WC gives the (112̄0) face of CuPt-ordered Ga₂PAs (R3m) (thickness t = 4.0 Å) (remark: doubtful: it includes the strain energy of another functional's geometry) a γ_surf of 0.60 J/m^2.
DFT (LDA) predicts that Sn at the As position (Sn_As) (next to 6 Sb) in LaSb₂As₃ (Amm2) (+1.5% biaxial strain in the (101̄0) plane (indexed on the ordered cell), 8.33% Sn doping) has a DOS within ~0.4 eV of EF of 0.450 states/eV per atom.
DFT-PBE predicts that the (0001) face of Ru (thickness t = 6.4 Å) has a vacuum work function of 4.95 eV. Experiment gives it a work function of 5.52 eV (single crystal, (0001) face, photoemission).
DFT-PBE gives a neutral B antisite on the P site (B_P) (site 2 of 4) in AlGaB₂P₄ (P3m1) (32 atoms per supercell) a total magnetization of the cell of 0.000 μ_B and a largest atomic spin magnetic moment of 0.000 μ_B.
PBE+D3(BJ) gives a neutral Se-on-S antisite (site 1 of 2) in Ga4Se3S (P3m1) (48-atom cell, from the pure elements) a defect formation energy of 0.26 eV.
DFT (r2SCAN) gives Sn at the In position (Sn_In) (site 1 of 2) in InGa₂N₃ (P3m1) (on 1 of 6 sublattice sites) (remark: doubtful: it includes the strain energy of another functional's geometry) an energy of substitution of 0.65 eV.
DFT-PBE predicts that the (100) surface of TiO2-II (Pbcn) (6.8 Å film) has an E_vac − E_CBM of 5.32 eV. In the lab, TiO2 (rutile, P42/mnm) shows an electron affinity of 4 eV (single crystal, derived from Au barrier height, assuming effective mass 9 m0, Au Schottky barrier).
DFT (LDA) predicts that orthorhombic tridymite (SiO₂) (C222₁) has a theoretical band-gap energy of 5.43 eV. When SiO2 (phase not stated) is measured, the band gap is 9.0 eV (300 K).
DFT (LDA) predicts that SrHfBiSb₅ (P4/mmm) (remark: doubtful: the cell and its end members may not have kept one structure) has a SrHfBi₆–SrHfSb₆ mixing energy (P4/mmm endmembers as reference) of -1.665 meV per atom.
DFT-PBEsol gives CdHgS₂ (Pca2₁) a theoretical direct gap Eg,dir of 0.256 eV.
SCAN gives a two-dimensional crystal of α-TiNI (Pmmn) (1L nanosheet) an E_vac − E_CBM of 5.40 eV.
LAK gives a neutral In vacancy in LiInSnO4 (Pmc21) (28-atom cell) a total magnetization of the cell of 3 μ_B and a largest atomic spin magnetic moment of 0.544 μ_B.
DFT-PBEsol predicts that Sb substituting for Te in a sheet of InTe (1 in 18) has an E_vac − E_CBM of 4.98 eV.
DFT (r2SCAN) predicts that A15 Ta₃Au (Pm3̄n) has an atomic volume of 17.7 Å3/atom. In the lab, it shows a volume of 17.78 Å³/atom (diffraction).
DFT (LDA) gives a neutral interstitial N atom (Nᵢ) in rhombohedral Sb (R3̄m) (relative to the pure elements, supercell of 32 atoms) (remark: doubtful: it includes the strain energy of another functional's geometry) a defect formation energy of 1.64 eV.
DFT-PBEsol predicts that PdTeSe (P3m1) has a DOS within ~0.4 eV of EF of 0.415 states/eV per atom.
PBE+D3(BJ) predicts that the (112̄0) face of Ga₃Al₂As₃Sb₂ (R3m) (thickness t = 8.3 Å) has an E_vac − E_CBM of 3.91 eV.
DFT-PBEsol predicts that TiNbSi₂ (Cmmm) has an atomic volume of 14.9 Å3/atom.
DFT-PBEsol gives NaLiBa2Pd2H6 (P-3m1) a formation enthalpy of -0.56 eV/atom.
DFT (LDA) predicts that a (112̄0)-oriented slab of VB₂ (ca. 8 Å thick) has a theoretical band-gap energy of 0.00 eV.
PBE+D3(BJ) predicts that a sheet of 2H-VS2 (P63/mmc) (1 layer) (remark: doubtful: the gap is so narrow that the bands may be crossed or inverted) has a theoretical band-gap energy of 0.04 eV.
DFT-PBE predicts that B on a lattice site (B_Ge) in BC8 Ge (on 1 of 32 sublattice sites) has a length of lattice vector a of 6.979 Å, a ⟨dNN⟩ (dopant site, 4-fold coordination) of 2.149 Å and a change in average atomic volume of -3.499 %.
DFT-PBEsol predicts that the (010) face of NaBiS₂ (Fdd2) (thickness t = 8.7 Å) has an E_vac − E_CBM of 3.94 eV.
PBE+D3(BJ) gives Al₃Ga₅Te₂Se₃S₃ (P3m1) an effective mass of electrons of 0.53 m0.